Simulation summary

We ran r2SCAN+D3(BJ) on SiBr3 [C2/m] (+2.25% shear strain between [100] and [010]) (remark: without LO-TO splitting) and found that its maximum zone-center phonon frequency (no LO-TO splitting) is 554 1/cm.
When zincblende mercury(II) selenide (+1.2% (001) biaxial strain) is calculated with r2SCAN (remark: without LO-TO splitting), the maximum zone-center phonon frequency (no LO-TO splitting) is 116 1/cm. Experiment gives unstrained HgSe (F-43m) a highest zone-centre phonon of 132 cm⁻¹ (far-infrared reflectivity).
When PbZnTe₂ [P4̄m2] is calculated with PBE (remark: without LO-TO splitting), the maximum zone-center phonon frequency (no LO-TO splitting) is 151 1/cm.
When ordered AlSe₀.₅S₀.₅ [P6̄m2] is calculated with PET-OMat-S+D3(BJ) (machine-learned potential) (remark: without LO-TO splitting), the maximum zone-center phonon frequency (no LO-TO splitting) is 471 1/cm.
When ScInN2 [R-3m] (+1.5% biaxial strain in the (0001) plane) is calculated with PBEsol (remark: without LO-TO splitting), the maximum zone-center phonon frequency (no LO-TO splitting) is 562 1/cm.
We ran PET-OMat-S (machine-learned potential) on zinc-blende GaSb [F-43m] (-1.6% uniaxial strain along [001]) (remark: without LO-TO splitting) and found that its maximum zone-center phonon frequency (no LO-TO splitting) is 214 1/cm. Measurements on unstrained GaSb (zinc blende, F-43m) find a highest zone-centre phonon of 225.6 cm⁻¹ (Raman scattering).
We ran CHGNet 0.3.0 (machine-learned potential) on a nanosheet of Sc₂Se₂Te (remark: without LO-TO splitting) and found that its maximum zone-center phonon frequency (no LO-TO splitting) is 223 1/cm.
We ran PBEsol on SrB₆ (strontium boride) [Pm3̄m] (under uniaxial strain of -0.8% in the [110] direction) (remark: without LO-TO splitting) and found that its maximum zone-center phonon frequency (no LO-TO splitting) is 1232 1/cm.
When MgCdPI [P3m1] is calculated with PBEsol+D3(BJ) (remark: without LO-TO splitting), the maximum zone-center phonon frequency (no LO-TO splitting) is 403 1/cm.
We ran MACE-MPA-0 (machine-learned potential) on TaWReAsP₂ [Cm] (remark: without LO-TO splitting) and found that its maximum zone-center phonon frequency (no LO-TO splitting) is 344 1/cm.
We ran LDA on B2 ScRu (+1% (111) biaxial strain) (remark: without LO-TO splitting) and found that its maximum zone-center phonon frequency (no LO-TO splitting) is 231 1/cm.
When CdHgNi4O8 [I-4m2] is calculated with PET-OMat-S (machine-learned potential) (remark: without LO-TO splitting), the maximum zone-center phonon frequency (no LO-TO splitting) is 614 1/cm.
We ran SevenNet-l3i5 (machine-learned potential) on NiCu2Al3 [Fmm2] (remark: doubtful: it relaxed to a cell whose proportions differ from the given one's by over 8%; without LO-TO splitting) and found that its maximum zone-center phonon frequency (no LO-TO splitting) is 383 1/cm.
We ran PBE on a nanosheet of MoSe₂ (molybdenum(IV) selenide) (strained -0.5% along both in-plane axes) (remark: without LO-TO splitting) and found that its maximum zone-center phonon frequency (no LO-TO splitting) is 345 1/cm.
When B27 titanium monosilicide (under uniaxial strain of +3% in the [001] direction) is calculated with PET-OMat-S (machine-learned potential) (remark: without LO-TO splitting), the maximum zone-center phonon frequency (no LO-TO splitting) is 436 1/cm.
We ran PBEsol on ordered AlAs₀.₅Sb₀.₅ [R3m] (remark: without LO-TO splitting) and found that its maximum zone-center phonon frequency (no LO-TO splitting) is 362 1/cm.
We ran PBE on Rb₃Cl₂Br [P3̄m1] (keeping the Cs₃Cl₂Br lattice) (remark: without LO-TO splitting) and found that its maximum zone-center phonon frequency (no LO-TO splitting) is 90 1/cm.
We ran EAM (force field) on δ-Ni2Al3 [P-3m1] (remark: without LO-TO splitting) and found that its maximum zone-center phonon frequency (no LO-TO splitting) is 315 1/cm.
We ran MACE-MPA-0 (machine-learned potential) on In3PNSb [Imm2] (remark: without LO-TO splitting) and found that its maximum zone-center phonon frequency (no LO-TO splitting) is 383 1/cm.
We ran PBEsol on B1 strontium monotelluride (+1.6% (001) biaxial strain) (remark: without LO-TO splitting) and found that its maximum zone-center phonon frequency (no LO-TO splitting) is 129 1/cm.
When ordered ZnS₀.₅Te₀.₅ [R3m] (under uniaxial strain of +1.5% in the [0001] direction) is calculated with PBE (remark: without LO-TO splitting), the maximum zone-center phonon frequency (no LO-TO splitting) is 275 1/cm.
When a nanosheet of ordered W₀.₅Mo₀.₅Se₂ (in-plane uniaxial ε = +1.5%, ⊥ shortest lattice translation) is calculated with Stillinger-Weber (force field) (remark: without LO-TO splitting), the maximum zone-center phonon frequency (no LO-TO splitting) is 392 1/cm.
When beta′-AuZn is calculated with r2SCAN (remark: without LO-TO splitting), the maximum zone-center phonon frequency (no LO-TO splitting) is 137 1/cm.
We ran MACE-MPA-0 (machine-learned potential) on MnFeCoSi [F-43m] (remark: without LO-TO splitting) and found that its maximum zone-center phonon frequency (no LO-TO splitting) is 320 1/cm.